First-principles data

[r²SCAN] RbSr3SbO6 (R-3c): calculated density = 5.38 g cm⁻³, cohesive energy Ec = 4.78 eV per atom
[GW (G0W0@r2SCAN)] GaRhO₃ (R-3), start: r²SCAN: computed band gap = 3.0 eV
[a learned potential, on a structure that the potential relaxed and DFT didn't] TaNiB₂ (Pnma): volume after relaxation with a machine-learning interatomic potential instead of DFT = 9.46 Å^3/atom, MLIP formation energy (MLIP-relaxed structure, no DFT relaxation) = -0.646 eV per atom, ML-potential decomposition energy (negative if stable, structure relaxed by the potential and not by DFT) = -45 meV per atom [experimental value: volume = 9.58 Å³/atom (diffraction)]
[r²SCAN] LiPt₂Ag₂ (R-3m): r2SCAN square-wire resistivity ρ (w = 8 nm, T = 300 K) = 8.2 μΩ-cm
[r²SCAN] ThRhP (P6₃/mmc), element: Rh: average screening-induced shift of the rhodium 3d5/2 level = 0.51 eV
[r2SCAN+rVV10] KLiSe3 (Cmc21): magnetic moment = 0.0 Bohr magnetons per atom
[r²SCAN] LiAuZn (P3m1): flat-surface solar absorptance = 26 %, plasmonic FOM (−Re ε/Im ε) at 300 nm = 0.27, reflectivity at 300 nm = 42 %, daylight transmittance at a film thickness of 10 nm = 25 %, polarization contrast in reflectance at 300 nm = 29 points
[r²SCAN] SmCuGe (P6₃/mmc) (remark: 4f moments left out): magnetic moment = 0.0 Bohr magnetons per atom